Compound	Symmetry	measured	Method	Compression modulus [GPa]
Bi2 O3	R3, No. 146	Bi2 O3 (alpha, monoclinic, P21/c): bulk modulus 85.4 GPa (powder, 300 K, high-pressure synchrotron XRD)	DFT (r2SCAN)	47
As1 Nb1 O5	P1̄, No. 2	-	DFT (r2SCAN)	152
Ga1 Nd1 Ni1	P4/nmm, No. 129	-	DFT (r2SCAN)	71
Mo4 Pd3 Ru1	P4mm, No. 99	-	DFT (PBEsol)	251
Bi2 Ni3 Sn1	P6₃/mmc, No. 194	-	DFT (r2SCAN)	51
Ge4 Lu7 O20 Tl1	Pc, No. 7	-	DFT (r2SCAN)	101
Cu6 Li1 O8	P1̄, No. 2	-	DFT (r2SCAN)	92
Ag1 Mg8 Ni15 O24	Cm, No. 8	-	r2SCAN+U	192
As1 S39 Ta14 W6	Pm, No. 6	-	r2SCAN+rVV10	56
CsLi2TlTiO4	Pbam	-	r2SCAN+rVV10	53
WTeSe	P-6m2	-	r2SCAN+rVV10	46
K2V2O5	Pbam	-	DFT (r2SCAN)	39
O7 P2 V1	Fdd2, No. 43	-	DFT (r2SCAN)	50
O3 Pt1 Sr1	Pnma, No. 62	-	DFT (r2SCAN)	172
Al1 K1 O4 Te1	Cmc2₁, No. 36	-	DFT (r2SCAN)	31
Ti6AgHg	Pm-3	-	r2SCAN+rVV10	127
S4 Se1 Sn1 Ti2	P2₁/c, No. 14	-	r2SCAN+rVV10	36
CuMgSbO4	Imma	-	DFT (r2SCAN)	127
Rb1 S2 Tb1	R3̄m, No. 166	-	DFT (r2SCAN)	47
Ag1 Ir1 Nd2	P2₁/m, No. 11	-	DFT (r2SCAN)	65
C9 La4	R3c, No. 161	-	DFT (r2SCAN)	98
Ag1 Ni1 O2	P2₁/m, No. 11	-	DFT (r2SCAN)	88
Ag1 Nb2 O6	Pbcn, No. 60	-	DFT (r2SCAN)	125
Ag14 O37 Sb12	P1, No. 1	-	DFT (r2SCAN)	92
Bi12 Hf9 Te16	P3̄, No. 147	-	r2SCAN+rVV10	31
Ti2VOs3	P-3m1	-	DFT (r2SCAN)	276
Al1 Ca2 O6 Ta1	R3, No. 146	-	DFT (r2SCAN)	153
Ni9Si	P-1	-	DFT (r2SCAN)	222
F3 Hg1 K1	R3c, No. 161	-	DFT (r2SCAN)	48
Ca1 Pb1 S2	I4₁/amd, No. 141	-	r2SCAN+rVV10	62
As1 Fe1 O7 S1	P3̄, No. 147	-	r2SCAN+U+rVV10	65
Ni17 Si7 Ti6	I4mm, No. 107	-	DFT (r2SCAN)	216